Calculated properties

Within MACE-MPA-0 (machine-learned potential), Ni3 Pd1 (space group R3̄m, no. 166) is found to have a c44 of 79.54 GPa, a νH of 0.312, an isotropic aggregate VP of 5.737 km/s, a polycrystalline shear wave velocity of 2.999 km/s and a Debye temperature (elastic) of 433.6 K.
Within SevenNet-l3i5 (machine-learned potential), ordered In₀.₅Ga₀.₅Sb (space group P3m1, no. 156) is found to have a c44 of 12.14 GPa, a νH of 0.315, a Vickers hardness predicted by an empirical model of 2.184 GPa, an isotropic aggregate VP of 3.170 km/s, a polycrystalline shear wave velocity of 1.648 km/s and a Debye temperature (elastic) of 170.5 K.
Cd1 Ge1 N2 (space group R3m, no. 160) was studied in MACE-MPA-0 (machine-learned potential), where its c44 equals 31.01 GPa, its νH equals 0.350, its isotropic aggregate VP equals 5.163 km/s, its polycrystalline shear wave velocity equals 2.480 km/s and its Debye temperature (elastic) equals 343.6 K.
Within DFT (PBE), Ir3 Ta1 (space group Pm3̄m, no. 221) (on the lattice of ZrIr3) is found to have a c44 of 217.4 GPa, a νH of 0.221, an isotropic aggregate VP of 5.058 km/s, a polycrystalline shear wave velocity of 3.028 km/s and a Debye temperature (elastic) of 398.1 K.
Within MACE-MPA-0 (machine-learned potential), Al2InGa3N3P3 (space group P31m) is found to have a c44 of 40.54 GPa, a νH of 0.278, a Vickers hardness predicted by an empirical model of 6.900 GPa, an isotropic aggregate VP of 5.790 km/s, a polycrystalline shear wave velocity of 3.209 km/s and a Debye temperature (elastic) of 422.4 K.
Co1 Nb1 Si2 Ti1 (space group I4̄m2, no. 119) was studied in PET-OMat-S (machine-learned potential), where its c44 equals 49.24 GPa, its νH equals 0.322, its isotropic aggregate VP equals 6.685 km/s, its polycrystalline shear wave velocity equals 3.423 km/s and its Debye temperature (elastic) equals 467.6 K.
Within SevenNet-0 (machine-learned potential), Ba2 F1 Sb1 (space group P4/mmm, no. 123) is found to have a c44 of 9.58 GPa, a νH of 0.306, an isotropic aggregate VP of 3.140 km/s, a polycrystalline shear wave velocity of 1.659 km/s and a Debye temperature (elastic) of 166.9 K.
Hg1 Sb1 Se2 (space group R3̄m, no. 166) was studied in SevenNet-0 (machine-learned potential), where its c44 equals 7.50 GPa, its νH equals 0.405, its isotropic aggregate VP equals 2.878 km/s, its polycrystalline shear wave velocity equals 1.149 km/s and its Debye temperature (elastic) equals 130.9 K.
Mo1 S1 Se1 (space group P3̄m1, no. 164) was studied in PET-MAD-S 1.6+D3(BJ) (machine-learned potential), where its c44 equals 9.19 GPa and its νH equals 0.223.
ordered In₀.₈Ga₀.₂As₀.₄Sb₀.₆ (space group I4̄m2, no. 119) was studied in SevenNet-0 (machine-learned potential), where its c44 equals 16.74 GPa.
Within SevenNet-0 (machine-learned potential), Ba2TiPbO6 (space group P4/mmm) is found to have a c44 of 73.46 GPa.
Within MACE-MPA-0+D3(BJ) (machine-learned potential), Bi1 Sb5 Se6 (space group P3m1, no. 156) is found to have a c44 of 24.26 GPa.
Within PET-OMat-S (machine-learned potential), Ag1 Al4 Co1 Ni2 (space group P4/mmm, no. 123) is found to have a c44 of 96.76 GPa.
Hg3 S1 Se1 Te1 (space group P3m1, no. 156) was studied in Stillinger-Weber (force field), where its c44 equals 16.25 GPa, its νH equals 0.351, its isotropic aggregate VP equals 3.002 km/s, its polycrystalline shear wave velocity equals 1.437 km/s and its Debye temperature (elastic) equals 157.1 K.
B2 CoAl (space group Pm3̄m, no. 221) was studied in DFT (PBE), where its c44 equals 143.7 GPa, its νH equals 0.247, its isotropic aggregate VP equals 7.310 km/s, its polycrystalline shear wave velocity equals 4.237 km/s and its Debye temperature (elastic) equals 619.0 K. Experimentally, CoAl (Pm-3m) has a Debye temperature of 630 K (calorimetric, adiabatic low-temperature calorimetry).
Within GFN1-xTB (tight binding), ordered GaP₀.₆As₀.₄ (space group R3m, no. 160) is found to have a c44 of 31.41 GPa.